Volume, by material and method

### Zr5Ir3 (P6122)
| source | value | notes |
|---|---|---|
| experiment | 20.09 Å³/atom | diffraction |
| DFT (r2SCAN) | 19.54 Å³/atom | calculated |

### Lu6Ni2Sn (Immm)
| source | value | notes |
|---|---|---|
| experiment | 22.88 Å³/atom | diffraction |
| DFT (r2SCAN) | 23.32 Å³/atom | calculated |
| DFT (PBE) | 23.74 Å³/atom | calculated |
| DFT (PBEsol) | 22.57 Å³/atom | calculated |

### GdCl3 (P63/m)
| source | value | notes |
|---|---|---|
| experiment | 24.09 Å³/atom | diffraction |
| DFT (r2SCAN) | 24.55 Å³/atom | calculated |
| r2SCAN+rVV10 | 23.92 Å³/atom | calculated |
| PET-OMat-S (machine-learned potential) | 25.35 Å³/atom | calculated |
| DFT (PBEsol) | 23.45 Å³/atom | calculated |
| MACE-MPA-0 (machine-learned potential) | 25.38 Å³/atom | calculated |
| DFT (PBE) | 25.12 Å³/atom | calculated |

### C4H12Cu3N20 (P-1)
| source | value | notes |
|---|---|---|
| experiment | 11.12 Å³/atom | 296 K, diffraction |
| r2SCAN+rVV10 | 10.22 Å³/atom | calculated |

### Bi2In4S9 (P21/m)
| source | value | notes |
|---|---|---|
| experiment | 23.40 Å³/atom | diffraction |
| r2SCAN+rVV10 | 23.48 Å³/atom | calculated |
| HSE06+D3 | 22.4 Å³/atom | calculated |

### Rb2CuCr4O14·2H2O (P-1)
| source | value | notes |
|---|---|---|
| experiment | 14.11 Å³/atom | diffraction |
| DFT (r2SCAN) | 14.07 Å³/atom | calculated |
| r2SCAN+U | 14.11 Å³/atom | calculated |

### marcasite-type RuSb2 (Pnnm)
| source | value | notes |
|---|---|---|
| experiment | 21.05 Å³/atom | diffraction |
| PET-OMat-S+D3(BJ) (machine-learned potential) | 21.06 Å³/atom | calculated |
| r2SCAN0 | 20.88 Å³/atom | calculated |
| DFT-LDA | 20.62 Å³/atom | calculated |
| DFT (PBEsol) | 21 Å³/atom | calculated |
| DFT (r2SCAN) | 21.5 Å³/atom | calculated |
| hybrid DFT (HSE06) | 21.01 Å³/atom | calculated |
| BEEF-vdW | 22.25 Å³/atom | calculated |
| DFT (PBE) | 21.85 Å³/atom | calculated |

### SmOBr (P4/nmm)
| source | value | notes |
|---|---|---|
| experiment | 20.50 Å³/atom | diffraction |
| r2SCAN+rVV10 | 20.46 Å³/atom | calculated |
| DFT (r2SCAN) | 21.54 Å³/atom | calculated |
| rev-vdW-DF2 | 19.96 Å³/atom | calculated |
| DFT (PBEsol) | 20.11 Å³/atom | calculated |
| GAM | 23.79 Å³/atom | calculated |
| r2SCAN+D3(BJ) | 20.14 Å³/atom | calculated |
| DFT (PBE) | 24.15 Å³/atom | calculated |
| optB86b-vdW | 20.44 Å³/atom | calculated |

### BaCrP2O7 (P-1)
| source | value | notes |
|---|---|---|
| experiment | 13.11 Å³/atom | diffraction |
| DFT (r2SCAN) | 13.15 Å³/atom | calculated |
| SevenNet-0 (machine-learned potential) | 13.76 Å³/atom | calculated |
| r2SCAN+U | 13.21 Å³/atom | calculated |
| DFT (PBEsol) | 13.18 Å³/atom | calculated |
| hybrid DFT (HSE06) | 13.39 Å³/atom | calculated |

### MnSeO3 (Pnma)
| source | value | notes |
|---|---|---|
| experiment | 12.33 Å³/atom | diffraction |
| DFT (r2SCAN) | 12.3 Å³/atom | calculated |
| r2SCAN+U+rVV10 | 12.22 Å³/atom | calculated |
| r2SCAN+U | 12.42 Å³/atom | calculated |
| r2SCANh | 12.22 Å³/atom | calculated |
| r2SCAN+rVV10 | 12.1 Å³/atom | calculated |

### (N2H5)(N5) (P21/c)
| source | value | notes |
|---|---|---|
| experiment | 8.82 Å³/atom | 150 K, diffraction |
| r2SCAN+rVV10 | 8.4 Å³/atom | calculated |

### Ni10SnP3 (P-3m1)
| source | value | notes |
|---|---|---|
| experiment | 11.68 Å³/atom | diffraction |
| DFT (r2SCAN) | 11.37 Å³/atom | calculated |